Calculated properties

LiCu2Zn2Al7 (#123), spin-orbit: if heavy by DFT-r2SCAN => electrical resistivity of a square nanowire 8 nm wide at 300 K (r2SCAN, with any SOC correction) 10.5 micro-ohm cm
GaTeI (P3m1) by HSE06+D3 => volume 33.4 Å^3/atom
Sc3B4O (P-6m2), (0001) surface by DFT-r2SCAN => surface energy σ 1.65 J/m2
Pd12O6BrCl11 (P21) by Meep, on r²SCAN with the gap of HSE06 => extinction ratio of the wire grid at 193 nm 44.4 dB
Mg5Bi2Sb8 (#98), temperature: 900, bands: hse06 by Boltzmann transport at a constant relaxation time (r²SCAN's bands fitted to HSE06's, with spin-orbit coupling) => intrinsic (undoped) thermoelectric power at 900 K -286 uV/K
VIrSi (#216) by DFT-r2SCAN => ρ_calc 9.67 g/cm^3, formation energy ΔE_cp relative to the most competing phases 62 meV/atom, E_coh 6.23 eV atom⁻¹
Al2CrMoO6 (#164) by r²SCAN+U => shear modulus μ 105 GPa, Young's modulus E 273 GPa
HgAs2 (#92) by DFT-r2SCAN => volume 27.4 Å^3/atom
dicobalt arsenide (#38) by DFT-r2SCAN => volume 12.1 Å^3/atom [lab value: Co2As (P-62m): volume 12.40 Å³/atom (diffraction)]
SnGeTe2 (R3m) by AFQMC on the volume (with the RPA's size correction) => AFQMC equilibrium volume 29.79 Å^3/atom, AFQMC volume correction 0.8 %, B_0 (AFQMC) 31 GPa
1T-iridium ditelluride by r²SCAN+D4 => shear modulus μ 25 GPa, Young's modulus E 67 GPa
ZnGeCl4 (#14) by DFT-HSE06 => computed minimum direct band gap 4.89 eV, ρ_calc 2.45 g/cm^3, formation energy ΔE_cp relative to the most competing phases 49 meV/atom